{"formula": "MgCd2Se3", "sg": "Cmc21", "xc": "DD-r2SCANH with spin-orbit coupling", "calculated energy gap [eV]": 2.63}
{"formula": "tetragonal Ca₁₆Ge₁₅N₃₂Sn", "sg": "I4̄", "case": "start: r²SCAN", "xc": "GW (G0W0@r2SCAN)", "calculated energy gap [eV]": 4.19}
{"formula": "triclinic BiO₂₂Sr₄V₆Zr", "sg": "P1", "xc": "r2SCAN", "calculated energy gap [eV]": 0.32}
{"formula": "monoclinic AgInMg₂Se₄", "sg": "Cm", "xc": "HSE06", "calculated energy gap [eV]": 1.14}
{"formula": "NiAl8Si7O28", "sg": "P1", "xc": "HSE06", "calculated energy gap [eV]": 1.68}
{"formula": "rhombohedral GaSmTe₂", "sg": "R3̄m", "xc": "HSE06", "remark": "4f levels left out", "calculated energy gap [eV]": 0.34}
{"formula": "MnSb2O6", "sg": "P-31m", "xc": "HSE06", "calculated energy gap [eV]": 2.91, "experimental value": "MnSb2O6 (P321): band gap = 1.78 eV (nanostructure, photoacoustic spectroscopy)"}
{"formula": "LaNi3B", "sg": "Imma", "xc": "r2SCAN", "calculated energy gap [eV]": 0.00}
{"formula": "HoPdSn", "sg": "P-62m", "xc": "r2SCAN", "remark": "4f levels left out", "calculated energy gap [eV]": 0.00}
{"formula": "monoclinic Gd₄I₅Si", "sg": "C2/m", "xc": "HSE06", "calculated energy gap [eV]": 0.00}
{"formula": "tetragonal LaNiSb₂", "sg": "P4/nmm", "xc": "r2SCAN", "calculated energy gap [eV]": 0.00}
{"formula": "tetragonal O₄TiZn₂", "xc": "G0W0 with spin-orbit coupling", "calculated energy gap [eV]": 4.57, "experimental value": "O4TiZn2 (cubic inverse spinel, Fd-3m): optical gap = 3.56 eV (direct Tauc plot, phase assigned within multiphase powder, diffuse reflectance Tauc plot)"}
{"formula": "Na2Te2O7", "sg": "Imma", "xc": "r2SCAN", "calculated energy gap [eV]": 1.61}
{"formula": "trigonal Cl₂Mn", "sg": "P3̄m1", "xc": "r2SCAN", "calculated energy gap [eV]": 3.38}
{"formula": "B2 CdO", "xc": "HSE06", "calculated energy gap [eV]": 0.00, "experimental value": "CdO (Fm-3m): band gap = 0.84 eV (100 K, thermoreflectance)"}
{"formula": "Fe2Al5", "sg": "C2/m", "xc": "r2SCAN", "calculated energy gap [eV]": 0.00}
{"formula": "cubic Ag₄O₄STe", "sg": "P2₁3", "xc": "HSE06", "calculated energy gap [eV]": 1.82}
{"formula": "InO₃Pr perovskite", "xc": "HSE06", "remark": "4f levels left out", "calculated energy gap [eV]": 4.22}
{"formula": "monoclinic Al₇La₂₄O₄₈Rh", "sg": "Cm", "xc": "HSE06", "calculated energy gap [eV]": 2.12}
{"formula": "trigonal Mg₃Se₆Si₂", "sg": "P3̄1c", "xc": "HSE06", "calculated energy gap [eV]": 3.19}
{"formula": "rhombohedral AsCuGeSe", "sg": "R3m", "xc": "HSE06", "calculated energy gap [eV]": 0.00}
{"formula": "orthorhombic Dy₄RuTe", "sg": "Pnma", "xc": "r2SCAN", "remark": "4f levels left out", "calculated energy gap [eV]": 0.00}
{"formula": "chalcopyrite As₂BeSi", "sg": "I4̄2d", "xc": "HSE06", "calculated energy gap [eV]": 1.64}
{"formula": "cubic Hg₁₂Mg₃S₁₆Ti", "sg": "I4̄3m", "xc": "HSE06", "calculated energy gap [eV]": 0.00}